Computed values

Formula	Symmetry	System	Functional	Remark	Result	observed
Zn5S4Te	R-3m, no. 166	-	GGA-PBEsol	-	theoretical density 5.648 g cm⁻³; average nearest-neighbor distance 2.519 Å; unit-cell parameter a 3.607 Å; lattice constant c 45.62 Å; ⟨d⟩ from the Zn site to its 6 NNs 2.585 Å	-
copper(II) hexafluorotitanate	P-1, no. 2	with the lattice vectors of CuSnF6	HSEsol	-	computed E_g 4.14 eV	-
AuInTe2	I4/mcm, no. 140	-	PET-MAD-S 1.6 (machine-learned potential)	doubtful: it relaxed to a cell whose proportions differ from the given one's by over 8%	formation enthalpy 0.07 eV atom⁻¹	-
beta1-NiZn	-	-	GGA-PBE	without LO-TO splitting	highest optical phonon frequency at Γ 249 cm⁻¹	-
Bi2In4SeTe8	Cm, no. 8	-	DFT-LDA	doubtful: it includes the strain energy of another functional's geometry	formation enthalpy -0.22 eV atom⁻¹	-
β-InSe	P63/mmc	-	PBE+D3(BJ)	-	theoretical density 5.453 g cm⁻³; average nearest-neighbor distance 2.660 Å; unit-cell parameter a 4.032 Å; lattice constant c 16.77 Å; d_min(In–any atom) 2.660 Å	density 5.55 g/cm³ (hexagonal), a = 4, c = 16.62 Å (powder, X-ray diffraction)
NaInZnO2	I4mm, no. 107	at p = 7.5 GPa	GGA-PBEsol	-	volume per atom 12.9 A^3/atom	-
Sr2Hg4CdIn	R-3m, no. 166	-	PET-MAD-S 1.6 (machine-learned potential)	-	formation enthalpy -0.44 eV atom⁻¹	-
TiNbMo2	P2/m, no. 10	-	GGA-PBEsol	-	lowest zone-centre optic mode frequency (negative when imaginary) 167.9 cm⁻¹	-
CrMnBi2	Pnnm, no. 58	-	SevenNet-l3i5 (machine-learned potential)	-	incompressibility 48 GPa	-
Ba2CuS3	P-6, no. 174	-	PW91	-	formation enthalpy -1.23 eV atom⁻¹	-
Cu2GePAs	P4mm, no. 99	-	PET-OMat-S (machine-learned potential)	-	volume per atom 18.0 A^3/atom	-
AgAl	P-6m2, no. 187	-	r2SCAN+D3(BJ)	-	density of states N(E) averaged over approximately E_F ± 0.2 eV 0.216 states/eV per atom; ⟨v_F⟩ 10.01 10⁵ m/s	-
SnSiGe2O8	C2/c	-	MACE-MPA-0 (machine-learned potential)	-	incompressibility 213 GPa	-
Pb2BiTaO6	Amm2, no. 38	ε_biax = -2.25% in the (001) plane	GLLB-SC	-	conduction-band effective mass 0.67 m_e	-
Tl2ClI	Amm2, no. 38	-	HSE06@PBE	-	computed lowest direct band-gap energy E_dir 2.095 eV	-
hexagonal rhenium diboride	-	-	DFT-LDA	-	density of states N(E) averaged over approximately E_F ± 0.2 eV 0.211 states/eV per atom	-
SnSi3O8	P3m1	-	r²SCAN	-	computed E_g 3.81 eV	-
Rb2PbSnBr6	P4/mmm	-	PET-OMat-S+D3(BJ) (machine-learned potential)	without LO-TO splitting	highest optical phonon frequency at Γ 160 cm⁻¹	-
In4P3Sb	P3m1, no. 156	-	GGA-PBE	-	volume per atom 28.8 A^3/atom	-
lithium aluminum selenide	R3m, no. 160	-	PBE+D3(BJ)	-	hole conductivity effective mass (directional harmonic mean) 0.649 m_e; G_VRH 17.27 GPa; VRH-averaged elastic modulus E 45.30 GPa; elastic constant C11 79.28 GPa; elastic constant C12 34.52 GPa	-
Ni2InSb	Pmn2_1, no. 31	-	CHGNet 0.3.0 (machine-learned potential)	-	volume per atom 16.9 A^3/atom	-
Ge5SiN8	F-43m	-	GGA-PBEsol	-	computed E_g 1.91 eV	-
SiGe	Cm, no. 8	-	TPSS	doubtful: it includes the strain energy of another functional's geometry	formation enthalpy 0.03 eV atom⁻¹	-
SrHf5	P2/m, no. 10	-	r²SCAN	-	density of states N(E) averaged over approximately E_F ± 0.2 eV 1.145 states/eV per atom	-
RuCoH3	Cmcm, no. 63	with the lattice vectors of ZrCoH3	GGA-PBE	-	magnetization M 0.48 μB per atom	-
Pt2NiCu3	Cm, no. 8	ε_biax = -3% in the (001) plane	DFT-LDA	doubtful: the average over energy may be far from the value at the Fermi level itself, and can even change the other way	density of states N(E) averaged over approximately E_F ± 0.2 eV 0.696 states/eV per atom	-
IrAgCu	P3m1, no. 156	-	PET-OMat-S (machine-learned potential)	-	elastic constant C44 41.20 GPa; polycrystalline Poisson's ratio ν (Hill average) 0.334; polycrystalline longitudinal sound velocity 4.357 km s⁻¹; polycrystalline shear wave velocity 2.173 km s⁻¹; elastic Debye temperature θ_D 296.8 K	-
MgCd3Hg3Te7	R3m, no. 160	ε_biax = +2% in the (0001) plane	RPBE	-	computed E_g 0.26 eV	-
InGaSb2	P3m1, no. 156	-	PET-OMat-S (machine-learned potential)	-	volume per atom 33.4 A^3/atom	-
Zn4InGaO7	P6_3/mmc, no. 194	-	GGA-PBE	-	unit-cell parameter a 3.330 Å; lattice constant c 33.37 Å; theoretical density 5.783 g cm⁻³; average nearest-neighbor distance 2.001 Å	a = 3.285, c = 32.906 Å (single crystal, single-crystal XRD)
hexagonal InGaO3	P63/mmc	-1.5% biaxial strain in the (11-20) plane	GLLB-SC	-	conduction-band effective mass 0.27 m_e	-